First-principles data

* trigonal Ca3Mg6SbP2As3 in P31m: PET-OMAD-S+D3(BJ) (machine-learned potential) ΔE_f -0.93 eV per atom
* NdPt in Cmcm: DFT (PBEsol) volume per atom 22.9 Å³ per atom; vs observed: volume 23.51 Å³/atom (diffraction)
* rhombohedral Sr2AsI (11-20) surface in R-3m, 4.6 Å slab: hybrid DFT (HSE06) average nearest-neighbor distance ⟨d_NN⟩ 3.021 Å, separation of the film's two opposite outermost atomic planes 2.622 Å, smallest interatomic separation 2.927 Å
* cubic Ag3AsO4 (silver arsenate) in P-43n, Ta_As defect, 25% Ta substitution: TM density of states N(E) averaged over approximately E_F ± 0.4 eV 0.298 states/eV per atom
* tetragonal SrRhGe3 in I4mm: DFT (PBEsol) density of states N(E) averaged over approximately E_F ± 0.2 eV 0.349 states/eV per atom, Voigt–Reuss–Hill shear modulus 40.90 GPa, aggregate Young's modulus Y (VRH) 106.7 GPa, elastic stiffness c11 143.4 GPa, elastic stiffness c12 55.01 GPa, elastic stiffness c13 67.37 GPa
* cubic BaSr3Pd in Pm-3m: DFT (r2SCAN) density of states N(E) averaged over approximately E_F ± 0.4 eV 0.832 states/eV per atom
* monoclinic TiSi2 (titanium disilicide) in C2/c, Ta_Ti defect, 1 of 10 replaced: vdW-DF-cx (remark: doubtful: it includes the strain energy of another functional's geometry) ΔE_sub 0.79 eV
* hexagonal MgIrGe in P-62m: DFT (PBEsol) volume per atom 15.8 Å³ per atom
* CaAu2In2, (100) film, ≈9-Å-thick layer with the outermost In substituted by Ge, indices in the ordered crystal's lattice basis: hybrid DFT (HSE06) E_vac − E_F 3.91 eV
* Pd6Zn2B in Fm-3m: r2SCAN+D3(BJ)-ATM ΔE_f -0.41 eV per atom
* TiAl3-type Pd3In in I4/mmm, Zr substituting for In, 1 in 8: optB86b-vdW (remark: doubtful: it includes the strain energy of another functional's geometry) ΔE_sub -1.35 eV
* tetragonal Fe4CoGa in P4/mmm, Sn_Ga defect, 1 of 4 replaced: r2SCAN+rVV10 ΔE_sub 1.23 eV
* cubic TaMn2Ga in Fm-3m, Nb_Ta defect, 1 of 8 replaced: vdW-DF-cx (remark: doubtful: it includes the strain energy of another functional's geometry) ΔE_sub 0.29 eV
* trigonal Mg3Ag2Ga4Al2 in P-3m1: hybrid DFT (HSE06) computed energy band gap 0.00 eV
* monoclinic Ag4Cu (100) surface in C2/m, 9.4 Å slab: BEEF-vdW (remark: doubtful: it includes the strain energy of another functional's geometry) specific surface energy 0.94 J m-2
* tetragonal CuAlTe2 (copper aluminum ditelluride) in I-42d, Mn_Al defect, 1 of 10 replaced: hybrid DFT (HSE06) (remark: doubtful: the step to a band edge, which was taken from another method's bands, may not hold here) computed widest band gap in the vicinity of the Fermi level 1.768 eV; vs observed: undoped CuAlTe2 (chalcopyrite, I-42d): band gap 2.06 eV (300 K)
* tetragonal Zr2PdNiCu2In2 in P-4m2, Co_Cu defect (site 2 of 2), 1 of 8 replaced: DFT (r2SCAN) unit-cell edge length a 4.518 Å, c-axis length 6.443 Å, mean distance between the dopant and its 8 nearest neighbours 2.796 Å, change in cell volume per atom -0.123 %
* ScAgZn2 in Fm-3m, Hf substituting for Sc, 1 in 8: DFT (r2SCAN) unit-cell edge length a 6.397 Å, mean distance between the dopant and its 8 nearest neighbours 2.764 Å, change in cell volume per atom -0.069 %
* FeNb2S6, Fe_Nb[0] defect in a sheet, supercell size: 27 atoms: DFT (PBEsol) thickness d from the bottommost to the topmost atom 3.577 Å, average outward breathing displacement of the defect's nearest neighbours -0.148 Å, max. displacement of host atoms 0.397 Å
* hexagonal VPd3 in P63/mmc, In_Pd defect, 1 of 18 replaced: DFT (r2SCAN) unit-cell edge length a 5.521 Å, c-axis length 4.500 Å, mean distance between the dopant and its 12 nearest neighbours 2.801 Å, change in cell volume per atom 2.443 %
* trigonal Cd2Hg3ZnSe6 in P3m1, Vac_Hg[0] defect (site 2 of 3), supercell size: 36 atoms: DFT (r2SCAN) average outward breathing displacement of the defect's nearest neighbours -0.239 Å, max. displacement of host atoms 0.273 Å
* β-tellurium monoiodide, Se_Te defect (5-fold site), 1 of 12 replaced: DFT-LDA computed widest band gap in the vicinity of the Fermi level 0.571 eV, computed electronic gap between occupied and empty levels 0.571 eV; vs observed: undoped TeI (β, C2/m): band gap 0.78 eV (single crystal, thermal gap from conductivity, electrical conductivity vs temperature)
* trigonal HfSnS2Te2 in P-3m1, H_i[0] defect, pure-element reservoirs, 24-atom supercell: rVV10 ΔE_f 0.52 eV
* Mn6Co5Pt in Immm: SevenNet-0 (machine-learned potential) bulk modulus K 179 GPa
* rhombohedral SnGe5Si8 in R3m: GFN1-xTB (tight binding) density of states N(E) averaged over approximately E_F ± 0.4 eV 0.101 states/eV per atom
* Ca5Se4Te in I4/m, (001) surface, 9.0 Å film: DFT (PBEsol) computed energy band gap 1.95 eV
* tetragonal YFe2Ge2 (100) surface in I4/mmm, 3.9 Å slab: DFT (r2SCAN) (remark: doubtful: it includes the strain energy of another functional's geometry) specific surface energy 1.48 J m-2
* monoclinic Cd3Zn3S2Te4 in Pm: hybrid DFT (HSE06) computed energy band gap 1.13 eV
* monoclinic Na6AsPS8 in Pm: AM05 ΔE_f -0.78 eV per atom
* Ca2Pt3Zn in R-3m: hybrid DFT (HSE06) density of states N(E) averaged over approximately E_F ± 0.4 eV 0.277 states/eV per atom
* Nb5Mn4Ru in P4/mmm, (110) surface, 6.5 Å film: DFT (r2SCAN) (remark: doubtful) specific surface energy 2.24 J m-2
* Ca2ScOsO6 in P21/c: hybrid DFT (HSE06) (remark: not the ground state) max. atomic spin moment m_s 1.680 μB